Calculated properties

compound  symmetry  case  method  remark  result  experiment
C3CrTa2  Immm, no. 71  -  MACE-MPA-0 (machine-learned potential)  -  shear modulus (Hill average) 149.7 GPa; Young's modulus (Hill average) 386.6 GPa; Poisson's ratio (Hill average) 0.291; longitudinal speed of sound in a polycrystal 6.502 km/s; transverse speed of sound in a polycrystal 3.530 km/s; elastic Debye temperature 537.8 K  -
ordered NiGe0.25Si0.75  P21, no. 4  under 8 GPa  DFT-PBE  -  volume 12.1 Å³ per atom  -
AlO3Sc  R3m, no. 160  ε_[11-20] = +2%, uniaxial  PET-MAD-S 1.6 (machine-learned potential)  -  energy relative to the unstrained cell 2.685 meV/atom; uniaxial stress, positive in tension 4.112 GPa  -
As2OSr4  I4/mmm, no. 139  ε_[110] = +3%, uniaxial  DFT-PBEsol  -  lattice constant a 4.870 Å; lattice constant c 16.12 Å; density 4.490 g/cm³; mean distance to the nearest neighbour 2.722 Å; shortest distance from Sr to its first shell of neighbours 2.435 Å; longest distance from Sr to its first shell of neighbours 3.088 Å  unstrained As2OSr4 (I4/mmm): a = 4.831 Å
Mo2ReS8Ta  P2/m, no. 10  under 1.5 GPa  rev-vdW-DF2  -  volume 17.3 Å³ per atom  -
ZrTaSi4  Amm2  -  DFT-PBEsol  -  calculated band gap 0.00 eV  -
As5Ga6P  P3m1, no. 156  -  PET-OMat-S (machine-learned potential)  -  lowest optical phonon at the zone centre (negative if imaginary) 38.35 cm⁻¹  -
AlB4NP4  R3m, no. 160  -  PET-OMat-S (machine-learned potential)  -  volume 11.7 Å³ per atom  -
IrRe3  I4/mmm, no. 139  -1% (001) biaxial strain  MACE-MPA-0 (machine-learned potential)  -  energy relative to the unstrained cell 5.696 meV/atom; mean in-plane stress, positive in tension -6.277 GPa  -
ordered Mg0.5Zn0.5O  P4/mmm, no. 123  ε_[100] = -4.5%, uniaxial  DFT-PBEsol  without LO-TO splitting  highest zone-center phonon frequency 475 cm⁻¹  -
ScTaO4  P-4m2  -  DFT-PBE  -  calculated band gap 2.69 eV  -
As2CdSrZn  P3m1, no. 156  +1% (0001) biaxial strain  SevenNet-l3i5 (machine-learned potential)  without LO-TO splitting  highest zone-center phonon frequency 163 cm⁻¹  -
ScAlNb2O8  C222  +3.6% biaxial strain in the (010) plane, other dimensions held  PET-OMat-S (machine-learned potential)  -  energy relative to the unstrained cell 41.15 meV/atom; mean in-plane stress, positive in tension 13.00 GPa  -
FeI3O9  P63, no. 173  uniaxial [0001] strain of +2.4%, laterally clamped  DFT-PBE  not the ground state  mean distance to the nearest neighbour 1.851 Å; shortest distance from O to its first shell of neighbours 1.800 Å; longest distance from O to its first shell of neighbours 2.044 Å  -
Hg4SnSe4Te  R3m  -  DFT-PBE  -  volume 26.0 Å³ per atom  -
LiNbS3  R-3, no. 148  ε_[1-100] = -1.5%, uniaxial  WC  -  hole mass (harmonic mean over directions) 0.707 m_e  -
CdS5SeZn5  P3m1, no. 156  -  PBEsol+D3(BJ)  doubtful: it includes the strain energy of another functional's geometry  formation energy -0.78 eV per atom  -
FeNi2Pt  P2/m, no. 10  +2.25% (010) biaxial strain  MACE-MPA-0 (machine-learned potential)  -  volume 12.8 Å³ per atom  -
CuO2Zn  P3m1, no. 156  -  MACE-MPA-0 (machine-learned potential)  -  volume 12.1 Å³ per atom  -
GaSb  I-4m2, no. 119  ε_[110] = -1.5%, uniaxial  DFT-PBEsol  -  density of states within about 0.2 eV of the Fermi level 0.391 states/eV per atom; mean Fermi velocity 12.05 10⁵ m/s; uniaxial stress, positive in tension -1.805 GPa  -
FeLa2O6Sc  P4/mmm, no. 123  -  DFT-PBEsol  -  density of states within about 0.2 eV of the Fermi level 0.397 states/eV per atom; spin polarisation near the Fermi level -77.85 %; largest spin moment on one atom 2.109 μB  -
C4Ta3W  R-3m, no. 166  ε_[0001] = -1%, uniaxial  PET-MAD-S 1.6 (machine-learned potential)  -  energy relative to the unstrained cell 0.927 meV/atom; uniaxial stress, positive in tension -2.692 GPa  -
CGe5Si6  P3m1, no. 156  under 4 GPa  PW91  -  density of states within about 0.4 eV of the Fermi level 0.084 states/eV per atom  -
D022 Al3Nb  -  -  DFT-PBE  -  volume 16.0 Å³ per atom  -